Computed values

At the PET-MAD-S 1.6 (machine-learned potential) level, CaPtN in P4/mmm shows a mean atomic volume of 17 Å³ per atom. At the LDA level, Mg$_{3}$Mn$_{3}$Se$_{4}$Te$_{2}$ in P3m1 (+1% biaxial strain in the (0001) plane) (remark: not the ground state) shows a largest local spin magnetic moment μ$_{spin}$ of 4.830 Bohr magnetons. At the PBEsol level, InGa$_{6}$N$_{5}$As$_{2}$ in R3m shows a formation energy of -0.3 eV per atom. According to PBEsol, Rb$_{2}$CaCl$_{4}$ in I4/mmm has a C$_{13}$ of 9.77 GPa, a C$_{33}$ of 39.95 GPa, a C$_{44}$ of 6.06 GPa, a VRH Poisson's ratio of 0.299, a longitudinal wave speed c$_{L}$ in a polycrystal of 3.567 km s⁻¹ and a transverse sound velocity v$_{t}$ of the polycrystalline aggregate of 1.909 km s⁻¹. At the PBEsol+DMFT level, SrFe$_{2}$SiP in I4mm (on the lattice of CaFe2SiP) shows a long-time d-shell moment in the paramagnet (maximum over sites) of 0.233 Bohr magnetons, a max. instantaneous d moment of 1.654 Bohr magnetons and a quasiparticle mass enhancement factor m*/m$_{b}$ of 1.343. At the HSE06 level, SbTeSe in C2/m (remark: doubtful: it includes the strain energy of another functional's geometry) shows a formation energy of -0.1 eV per atom. According to HSE06, BaPtGaSn$_{2}$ in Imm2 has a density of states within about 0.2 eV of the Fermi energy of 0.300 states/eV per atom. According to PET-OMat-S (machine-learned potential), MnCu4In in F-43m (+3% uniaxial strain along [110]) has a strain energy of 3.877 meV per atom and a uniaxial stress σ (positive in tension) of 2.844 GPa. According to r2SCAN, MnTiF$_{6}$ in Fm$\bar{3}$m has a lowest optical phonon frequency at Γ (imaginary shown as negative) of -37.03 cm^-1. According to MACE-MPA-0 (machine-learned potential), La$_{3}$As$_{2}$S in P$\bar{3}$m1 has an arithmetic mean of the Voigt and Reuss shear moduli of 40.70 GPa, a Young's modulus E in the Hill approximation of 101.9 GPa, a C$_{11}$ of 121.8 GPa, a C$_{12}$ of 39.24 GPa, a C$_{13}$ of 48.28 GPa and a C$_{33}$ of 102.1 GPa. Measurements on NbSiAs (P4/nmm) find a volume of 16.04 Å³/atom (diffraction). According to HSE06, NbSiAs in P4/nmm has a mean atomic volume of 16 Å³ per atom. According to PBEsol, ordered Na$_{0.5}$Li$_{0.5}$AlSe$_{2}$ in I$\bar{4}$ has a C$_{13}$ of 30.90 GPa, a C$_{33}$ of 31.78 GPa, a C$_{44}$ of 20.10 GPa, a VRH Poisson's ratio of 0.345, a longitudinal wave speed c$_{L}$ in a polycrystal of 3.835 km s⁻¹ and a transverse sound velocity v$_{t}$ of the polycrystalline aggregate of 1.864 km s⁻¹. At the AM05 level, KGaC$_{2}$O$_{6}$ in R$\bar{3}$ (remark: doubtful: it includes the strain energy of another functional's geometry) shows a formation energy of -1.6 eV per atom. At the PET-OMAD-S (machine-learned potential) level, ordered Mg$_{0.125}$Zn$_{0.875}$S$_{0.75}$Se$_{0.25}$ in P3m1 shows a C$_{44}$ of 23.66 GPa, a VRH Poisson's ratio of 0.317, a longitudinal wave speed c$_{L}$ in a polycrystal of 5.058 km s⁻¹, a transverse sound velocity v$_{t}$ of the polycrystalline aggregate of 2.616 km s⁻¹ and an elastic Debye temperature θ$_{D}$ of 319.1 K. At the SevenNet-0 (machine-learned potential) level, ordered Mg$_{0.75}$Hg$_{0.25}$Se in Cmmm shows an arithmetic mean of the Voigt and Reuss shear moduli of 19.92 GPa, a Young's modulus E in the Hill approximation of 53.94 GPa, a VRH Poisson's ratio of 0.354, a longitudinal wave speed c$_{L}$ in a polycrystal of 3.978 km s⁻¹, a transverse sound velocity v$_{t}$ of the polycrystalline aggregate of 1.893 km s⁻¹ and an elastic Debye temperature θ$_{D}$ of 226.2 K. At the MACE-MPA-0 (machine-learned potential) level, WVGe in P4/nmm shows a maximum zone-centre vibrational frequency of the computational cell of 292.8 cm^-1. At the PET-MAD-S 1.6 (machine-learned potential) level, Mo$_{2}$RuIr$_{5}$Al$_{4}$ in I4/mmm (+0.8% uniaxial strain along [100]) (remark: without LO-TO splitting) shows a highest optical phonon frequency at Γ of 390 cm^-1. According to PBEsol, Ti$_{2}$Si$_{3}$C$_{5}$ in R3m has an effective mass of electrons of 0.96 mₑ. According to PET-OMAD-S (machine-learned potential), TiVCu$_{2}$Ge$_{4}$ in P4mm has a C$_{44}$ of 83.72 GPa, a VRH Poisson's ratio of 0.282, a longitudinal wave speed c$_{L}$ in a polycrystal of 5.334 km s⁻¹, a transverse sound velocity v$_{t}$ of the polycrystalline aggregate of 2.937 km s⁻¹ and an elastic Debye temperature θ$_{D}$ of 403.4 K. At the vdW-DF3-opt2 level, La$_{4}$NiPt$_{3}$Si$_{4}$ in C2 (at 1.5 GPa) shows a theoretical band gap of 0.0 eV. According to LDA, V2MoCr in Fm-3m (+0.75% uniaxial strain along [110]) has a mean atomic volume of 13 Å³ per atom. At the LDA level, Au$_{4}$Si in I$\bar{4}$2m (-4.5% uniaxial strain along [110]) (remark: without LO-TO splitting) shows a highest optical phonon frequency at Γ of 353 cm^-1. At the AM05 level, Pb$_{4}$Hg$_{2}$SnTe$_{7}$ in R3m (remark: doubtful: it includes the strain energy of another functional's geometry) shows a formation energy of -0.2 eV per atom. At the r2SCAN level, BaRaSe2 in Pmmm (3 + 3 superlattice) shows a mean high-frequency relative permittivity of 4.681 and a long-wavelength refractive index n$_{∞}$ averaged over polarisation directions of 2.163. According to SevenNet-l3i5 (machine-learned potential), Pb$_{4}$SnS$_{3}$Se$_{2}$ in Imm2 (-1% biaxial strain in the (100) plane) has a lowest optical phonon frequency at Γ (imaginary shown as negative) of -109.6 cm^-1. At the HSE06+D3(BJ) level, InSbS$_{3}$ in Cmc2$_{1}$ (+1.2% uniaxial strain along [010]) shows a theoretical band gap of 1.1 eV. At the r2SCAN level, Sr$_{2}$TeH$_{2}$ in I4/mmm (on the lattice of Ca2TeH2) shows an average nearest-neighbor distance of 2.543 Å and a Sr-site bond length averaged over the 4 nearest neighbours of 2.350 Å. According to HSE06, In2BiPO8 in Immm (remark: doubtful: the cell and its end members may not have kept one structure) has an InBiO$_{4}$–InPO$_{4}$ mixing energy (Cmmm endmembers as reference) of 39.31 meV per atom. At the HSE06 level, ordered Ga$_{0.25}$Al$_{0.75}$As$_{0.75}$Sb$_{0.25}$ in Cm shows a unit-cell edge length a of 13.60 Å, a lattice parameter b of 4.101 Å, a unit-cell edge length c of 7.105 Å, a ρ of 4.232 g/cm3, an average nearest-neighbor distance of 2.481 Å and a lattice parameter β (conventional cell) of 100.1 °. According to r2SCAN, LaGaCO in R$\bar{3}$m has a formation energy of -1.3 eV per atom. According to r2SCAN, V$_{2}$Ni in Fmmm (+1% biaxial strain in the (010) plane) has a mean atomic volume of 12 Å³ per atom. At the HSE06 level, CrB-type YSi in Cmcm (-4.5% uniaxial strain along [010], other dimensions held) shows a density of states within about 0.2 eV of the Fermi energy of 0.409 states/eV per atom, a ⟨v$_{F}$⟩ of 5.539 10⁵ m/s, a strain energy of 32.36 meV per atom and a uniaxial stress σ (positive in tension) of -11.38 GPa.